Relaxed structures from a DFT study of interstitial Na in BN (F-43m)

They can include metastable forms and reference structures, such as a clean host or a free molecule. Learned potentials proposed many of the starting structures, and made any amorphous part.

A periodic cell (B64N64Na, net moment 1 μB), relaxed in r2SCAN with forces of up to 0.35 eV/Å left:
129
Lattice="-7.2194 0 7.2194 0 7.2194 7.2194 -7.2194 7.2194 0" pbc="T T T"
B -1.792 1.781 0.014
B -5.409 5.42 0.019
B -3.582 3.567 0.063
B -1.797 3.602 1.828
B -3.605 5.41 1.818
B -5.416 7.217 1.803
B -7.219 9.018 1.806
N -2.707 2.703 2.71
N -4.516 4.512 2.706
N -6.317 6.316 2.706
N -8.123 8.117 2.709
B -1.815 1.799 3.611
B -3.613 3.607 3.608
B -0.017 3.611 3.606
B -9.006 5.42 3.615
B -5.416 5.412 3.608
B -1.809 5.419 3.609
B -7.222 7.218 3.609
B -3.61 7.219 3.61
B -5.424 9.013 3.601
N -4.519 2.71 4.504
N -6.317 4.512 4.506
N -2.711 4.514 4.508
N -8.118 6.32 4.514
N -4.514 6.319 4.509
N -9.939 8.125 4.502
N -6.32 8.121 4.511
N -8.131 9.923 4.509
B -3.619 1.801 5.406
B -8.961 3.568 5.442
B -5.416 3.607 5.412
B -1.812 3.611 5.412
B -7.207 5.41 5.42
B -3.612 5.416 5.413
B -0.018 5.426 5.418
B -9.034 7.226 5.404
B -5.415 7.22 5.415
B -1.805 7.22 5.418
B -7.241 9.011 5.409
B -3.594 9.005 5.432
B -5.482 10.739 5.484
B -10.36 5.077 5.884
N -6.313 2.704 6.317
N -8.068 4.495 6.332
N -4.515 4.514 6.312
N -6.317 6.322 6.312
N -2.71 6.318 6.314
N -11.74 8.125 6.304
N -8.132 8.124 6.305
N -4.514 8.122 6.318
N -9.934 9.929 6.308
N -6.343 9.905 6.33
N -8.131 11.734 6.316
N -9.882 6.363 6.36
B -5.414 1.798 7.21
B -7.197 3.603 7.229
B -3.612 3.61 7.212
B -9.01 5.388 7.234
B -5.416 5.419 7.216
B -1.807 5.417 7.217
B -10.839 7.225 7.211
B -7.231 7.221 7.209
B -3.608 7.221 7.22
B -9.036 9.027 7.208
B -5.417 9.016 7.229
B -7.235 10.837 7.226
N -8.113 2.7 8.129
N -6.317 4.516 8.119
N -11.727 6.319 8.125
N -8.127 6.317 8.114
N -4.519 6.329 8.111
N -13.534 8.117 8.119
N -9.937 8.124 8.111
N -6.333 8.136 8.1
N -2.705 8.113 8.127
N -11.733 9.922 8.11
N -8.132 9.934 8.111
N -4.513 9.909 8.134
N -9.926 11.734 8.111
N -6.324 11.733 8.121
N -8.122 13.533 8.12
N -9.909 4.495 8.174
B -5.418 3.61 9.008
B -7.251 5.423 8.993
B -3.607 5.425 9.007
B -9.035 7.221 9.013
B -5.428 7.262 8.986
B -10.836 9.011 9.003
B -7.231 9.038 9.014
B -3.615 9.03 9.019
B -9.018 10.837 9.008
B -5.418 10.829 9.024
B -7.221 12.635 9.023
B -9.028 14.431 9.031
N -6.405 6.376 9.838
N -8.123 4.516 9.925
N -9.929 6.322 9.925
N -11.731 8.12 9.922
N -8.143 8.136 9.91
N -4.523 8.172 9.871
N -13.536 9.928 9.926
N -9.912 9.905 9.899
N -6.329 9.939 9.914
N -11.738 11.741 9.856
N -8.121 11.733 9.918
N -9.939 13.533 9.932
B -5.552 5.616 10.695
B -7.259 7.262 10.817
B -3.662 7.264 10.805
B -9.015 9.016 10.828
B -5.431 9.04 10.813
B -10.759 10.738 10.76
B -7.221 10.829 10.826
N -11.917 13.787 11.547
N -8.132 6.33 11.724
N -9.924 8.122 11.728
N -6.372 8.172 11.72
N -11.728 9.895 11.733
N -8.108 9.909 11.731
N -13.605 11.743 11.725
N -9.787 11.668 11.751
Na -11.645 12.011 11.816
B -5.439 7.263 12.584
B -7.225 9.029 12.629
N -8.116 8.114 13.537
N -13.53 13.532 13.523
N -9.905 9.887 13.557
N -11.71 11.668 13.674
B -14.433 14.431 14.435
